DFT results

| Crystal | Symmetry | Case | Theory | Remark | Result | measured |
|---|---|---|---|---|---|---|
| tetragonal Ga₂BAs₃ | I4̄m2 | - | PBEsol on HSE06 bands with spin–orbit coupling | - | 300 K electron mobility averaged over x, y and z 208.6 cm²/(V s); basal-plane electron mobility at 300 K 299.1 cm²/(V s); electron mobility parallel to c at 300 K 27.66 cm²/(V s); average electron mobility in the strained plane at 300 K 299.1 cm²/(V s); μe,⊥(300 K) along the strain-plane normal 27.66 cm²/(V s); μh (300 K, directional average) 1192 cm²/(V s) | - |
| cubic ZrCoNiZn | F4̄3m | [111] axis strained uniaxially by +1% | optB88-vdW | - | atomic volume 14.0 Å³/atom | - |
| orthorhombic BaCu₃O₄ | Cmmm | +1% (010) biaxial strain | PBEsol+D3(BJ) | - | magnetic moment per atom 0.06 μB per atom | - |
| trigonal SrGeSO₆ | P312 | - | DFT-LDA | - | electron effective mass m* 0.50 mₑ | - |
| trigonal Ga₆P₃As₂Sb | P3m1 | - | GFN1-xTB (tight binding) | without LO-TO splitting | highest optical phonon frequency at Γ 340 cm⁻¹ | - |
| tetragonal Zr₂Sb | P4/nmm | - | DFT-LDA | - | DOS near EF (about ±0.4 eV) 0.703 states/eV per atom | - |
| hexagonal CaPtCu₄ | P6̄m2 | - | HSE06 hybrid DFT | - | lowest optical-branch frequency at the BZ center (negative for an imaginary mode) 95.22 cm⁻¹ | - |
| orthorhombic PbSiO₄ | Cmmm | using the SnSiO₄ cell parameters | HISS | - | calculated minimum direct band gap 3.943 eV | - |
| cubic La₂CuGe | Fm3̄m | - | HISS+SOC | - | calculated electronic band gap 0.00 eV | - |
| tetragonal LuSc₂InN | P4/mmm | - | DFT-LDA | - | DOS near EF (about ±0.2 eV) 0.453 states/eV per atom | - |
| orthorhombic SrCaAu₂Zn | Imm2 | [001] axis strained uniaxially by +2% | r2SCAN+SOC | - | DOS near EF (about ±0.2 eV) 0.433 states/eV per atom; strain-induced change in total energy 1.940 meV/atom; axial stress under uniaxial loading (tensile positive) 1.256 GPa | - |
| monoclinic nickel tungsten oxide (NiWO₄) | P2/c | biaxially strained by +3% in the (100) plane, cell otherwise fixed | PBEsol+DMFT | not the ground state | largest screened d-shell local moment in the paramagnetic phase 1.880 μ_B; largest equal-time local magnetic moment of any d shell 1.915 μ_B | - |
| monoclinic ordered CaHf₀.₅Ti₀.₅Sb₂ | P2/m | - | DFT (PBEsol) | - | formation energy from the elements -0.71 eV atom⁻¹ | - |
| tetragonal AgCuGa₄ | P4/mmm | - | HSE06 hybrid DFT | - | atomic volume 18.0 Å³/atom | - |
| Li2O | Pnma | +1% uniaxial strain along [010], other dimensions held | DFT (PBEsol) | - | calculated electronic band gap 5.55 eV | unstrained Li2O (Fm-3m): optical gap 6.6 eV (optical absorption) |
| rock-salt cadmium monosulfide | - | - | sX-LDA | - | calculated minimum direct band gap 2.236 eV | CdS (hexagonal, P63mc): band gap 2.42 eV |
| monoclinic ordered PtGeTe₀.₅S₀.₅ | P2₁ | P = 20 GPa | PBE0-1/3+SOC | - | calculated electronic band gap 2.04 eV | - |
| tetragonal Si₄C₃Ge | I4̄2m | P = 2.5 GPa | DFT (PBEsol) | - | lowest optical-branch frequency at the BZ center (negative for an imaginary mode) 207.1 cm⁻¹ | - |
| lonsdaleite elemental silicon | - | [0001] axis strained uniaxially by +1% | DFT (PBEsol) | without LO-TO splitting | highest optical phonon frequency at Γ 502 cm⁻¹ | unstrained Si (4-layer polytype, P63/mmc): highest zone-centre phonon 516 cm⁻¹ (powder, Raman at room temperature) |
| cubic YAg | Pm3̄m | - | PET-OMAD-S (machine-learned potential) | - | bulk modulus B 68 GPa | bulk modulus 70.1 GPa (single crystal, from measured single-crystal elastic constants) |
| rhombohedral Ca₄As₂HI | R3̄m | - | DFT (PBEsol) | - | lowest optical-branch frequency at the BZ center (negative for an imaginary mode) 53.49 cm⁻¹; mean high-frequency relative permittivity 7.087; static refractive index n(0) averaged over directions 2.662; birefringence Δn (ne − no) -0.056 | - |
| monoclinic Mn₂Fe₂PdPt | P2/m | using the Mn₂Fe₂PdNi cell parameters | DFT (PBEsol) | doubtful | magnetic moment per atom 0.10 μB per atom | - |
| Ge2Te2SSe | Cm | - | rVV10 | - | atomic volume 31.7 Å³/atom | - |
| monoclinic HfSnS₂Se₂ | Cm | [001] axis strained uniaxially by -3% | DFT-LDA | - | DOS near EF (about ±0.2 eV) 0.188 states/eV per atom | - |